Computed values

r²SCAN+rVV10 predicts that Sm (0001) with a HgIn (011̄2) overlayer has a work of separation of 2.17 J/m², a shortest distance across of 3.11 Å and a contact potential of 0.728 eV.

r²SCAN+rVV10 with HSE06 band edges gives Fm-3m LaSe(100) on R3m BaTiO3(11-20) (remark: this method failed a lab check: a barrier's change between two metals on one substrate) an electron barrier of 0.207 eV and a hole barrier of 3.46 eV.

r²SCAN+rVV10 gives Sr₂SnS₄ (010) with a rhombohedral InSe (0001) overlayer a work of separation of 0.240 J/m², a shortest distance across of 3.11 Å and an interface dipole of 0.181 eV.

r2SCAN predicts that AgSi3 on amorphous HfO2 (remark: a learned potential made the glass; this method failed a lab check: effective work function on HfO₂) has an effective work function of 3.61 eV.

r²SCAN+rVV10 gives P4/nmm LaOF(100) on Fd-3m Ge(100), fit 4 a work of separation of 0.944 J/m², a shortest distance across of 1.85 Å and an interface dipole of -2.54 eV.

r²SCAN+rVV10 with HSE06 band edges gives the 6H SiC (101̄0)/PbZrO₃ (011) interface a valence offset (film less substrate) of 1.64 eV and a conduction offset (film less substrate) of 1.02 eV.

r²SCAN+rVV10 gives tetragonal PbTiO₃ (100) with a HgCdTe₂ (100) [zincblende (110)] overlayer a work of separation of 0.412 J/m², a shortest distance across of 2.23 Å and an interface dipole of 0.393 eV.

r²SCAN+rVV10 with HSE06 band edges gives the NiAl (110)/ZrO₂ (101) (tetragonal zirconia type) interface an electron barrier of 1.55 eV.

r²SCAN+rVV10 predicts that monolayer GeI₂ stacked on monolayer MgAl₂S₄ has a binding energy of 10.9 meV/Å², a spacing of 3.66 Å and an interface dipole of 0.0219 eV.

r²SCAN+rVV10 predicts that ZnSe (110) with a Sr₃Sn₂O₇ (100) overlayer, lattice match 2 has a work of separation of 0.461 J/m², a shortest distance across of 2.01 Å and an interface dipole of -2.46 eV.

r²SCAN+rVV10 with HSE06 band edges predicts that Pa-3 ZnSe2(110) on Fm-3m HfO2(110) has a valence offset (film less substrate) of 2.79 eV and a conduction offset (film less substrate) of -0.985 eV.

HSE06 with r²SCAN's spin-orbit shift gives monolayer WTeSe stacked on monolayer MoSTe a computed lower sheet's gap of 1.49 eV and a computed upper sheet's gap of 1.49 eV.

r²SCAN+rVV10 predicts that WS₂ (0001) with a NdTe (100) overlayer has a shortest distance across of 2.89 Å and an interface dipole of -1.48 eV.

r²SCAN+rVV10 gives Gd₂O₃ (110) with a Mg (0001) overlayer (remark: this method failed a lab check: work of separation) a work of separation of 1.05 J/m².

r²SCAN+rVV10 with HSE06 band edges predicts that the Ba₂OTe (001)/Ca₃BiN (100) interface has a valence offset (film less substrate) of -2.38 eV and a conduction offset (film less substrate) of -0.677 eV.

Experiment gives VNi2 (Immm) a volume of 11.57 Å³/atom (diffraction). r2SCAN gives MoPt2-type VNi₂ a volume of 11.1 Å³ per atom.